Simulation summary

When Na$_3$BrI$_2$ (Cc, monoclinic) is calculated with MACE-MPA-0 (machine-learned potential), the volume is 42.5 Å^3/atom.
We ran DFT-PBEsol on RuOsK$_2$F$_{12}$ (C2, monoclinic) and found that its volume is 18.7 Å^3/atom.
We ran CHGNet 0.3.0+D3(BJ) (machine-learned potential) on PtNiBa$_2$O$_6$ (P3m1, trigonal) (remark: doubtful) and found that its volume is 14.3 Å^3/atom.
We ran PET-OMAD-S (machine-learned potential) on Li2AgP (Cmcm) and found that its volume is 16.2 Å^3/atom.
We ran DFT (r2SCAN) on Cr$_5$B$_3$ (I4/mcm, tetragonal) (biaxial ε$_∥$ = -1.5%, (001) plane) and found that its volume is 8.8 Å^3/atom. Experiment gives unstrained Cr5B3 (I4/mcm) a volume of 9.91 Å³/atom (diffraction).
When MgAl2O4 spinel (Fd-3m) (-1.5% biaxial strain in the (110) plane) is calculated with DFT-PBEsol, the volume is 9.3 Å^3/atom. In the lab, unstrained MgAl2O4 (Fd-3m) shows a volume of 9.45 Å³/atom (diffraction).
We ran SCAN+rVV10 on InAsS$_4$ (I$\bar{4}$, tetragonal) and found that its volume is 25.2 Å^3/atom.
When In$_4$CdSb$_4$Se (R3m, rhombohedral) is calculated with DFT (r2SCAN), the volume is 34.1 Å^3/atom.
We ran r2SCAN+D3(BJ) on NbSeS (P3m1) and found that its volume is 20.5 Å^3/atom.
When MnPd11 (Immm) is calculated with PET-OMat-S (machine-learned potential) (remark: not the ground state), the volume is 15.2 Å^3/atom.
When RhB2 (Pmmn) is calculated with SG4, the volume is 9.0 Å^3/atom.
We ran rigid-ion Morse (force field) on tetragonal TiBaO$_3$ (P4mm, tetragonal) (remark: doubtful) and found that its volume is 12.8 Å^3/atom. As measured, TiBaO3 (P4mm) has a volume of 12.86 Å³/atom (diffraction).
When FeCaSi$_2$ (Cmcm, orthorhombic) (P = 5 GPa) is calculated with DFT-PBEsol, the volume is 15.9 Å^3/atom.
When BiSe2 (C2/m) (-2.4% uniaxial strain along [010]) is calculated with rev-vdW-DF2, the volume is 27.4 Å^3/atom.
We ran DFT-PBEsol on VS2 (Pa-3) (spins parallel) and found that its volume is 16.2 Å^3/atom.
When rhombohedral Bi (R$\bar{3}$m, rhombohedral) (biaxial ε$_∥$ = -2%, (10$\bar{1}$0) plane) is calculated with WC (remark: doubtful: this method may have relaxed the cell to another structure than the given one), the volume is 34.6 Å^3/atom. When unstrained Bi (R-3m) is measured, the volume is 35.38 Å³/atom (diffraction).
When SnCdPb$_2$Te$_4$ (Cmmm, orthorhombic) is calculated with DFT-PBEsol, the volume is 31.3 Å^3/atom.
We ran DFT-PBEsol on Cd2Mg6S5Te3 (P3m1) (-0.5% biaxial strain in the (0001) plane) and found that its volume is 26.5 Å^3/atom.
We ran rev-vdW-DF2 on ZnBi (Pmma) and found that its volume is 23.5 Å^3/atom. As measured, ZnBi (P63mc) has a volume of 33.44 Å³/atom (diffraction).
We ran hybrid DFT (HSE06) on Ni$_3$In$_3$Co$_4$ (P3m1, trigonal) (remark: doubtful: it relaxed to a cell whose proportions differ from the given one's by over 8%) and found that its volume is 15.7 Å^3/atom.
When Pb3CdSnTe5 (R3m) (R3m order with 7% unlike pairs) is calculated with DFT (r2SCAN), the volume is 32.9 Å^3/atom.
When Mg6Pd8BiAs (P2/m) is calculated with DFT (r2SCAN), the volume is 16.3 Å^3/atom.
When AuCl$_3$ (P2$_1$/c, monoclinic) (P = 4 GPa) is calculated with r2SCAN+D3(BJ), the volume is 21.9 Å^3/atom. In the lab, AuCl3 (P21/c) at ambient pressure shows a volume of 26.81 Å³/atom (diffraction).
We ran N12 on Ga$_3$InP$_2$Sb$_2$ (Cmm2, orthorhombic) and found that its volume is 25.2 Å^3/atom.
We ran DFT-PBEsol on Cr$_{10}$WRe (P$\bar{1}$, triclinic) and found that its volume is 11.9 Å^3/atom.
When Sc3Cu4 (I4/mmm) is calculated with DFT (r2SCAN), the volume is 16.3 Å^3/atom.
We ran hybrid DFT (HSE06) on TlYbSe2 (P63/mmc) and found that its volume is 28.1 Å^3/atom.
When InCu$_2$ (C2/m, monoclinic) is calculated with MACE-MPA-0 (machine-learned potential) (remark: doubtful: it relaxed to a cell whose proportions differ from the given one's by over 8%), the volume is 15.7 Å^3/atom.
When Al$_6$Cu$_3$Ru (P3m1, trigonal) is calculated with DFT-PBEsol, the volume is 14.8 Å^3/atom.
When AlNiLa (P$\bar{6}$2m, hexagonal) is calculated with PET-OMAD-S (machine-learned potential), the volume is 19.2 Å^3/atom.
When Zr2Ti2B3 (C2/m) is calculated with PET-OMat-S (machine-learned potential), the volume is 14.9 Å^3/atom.
When Sc3ZnC (Cmcm) is calculated with MACE-MPA-0 (machine-learned potential), the volume is 18.0 Å^3/atom.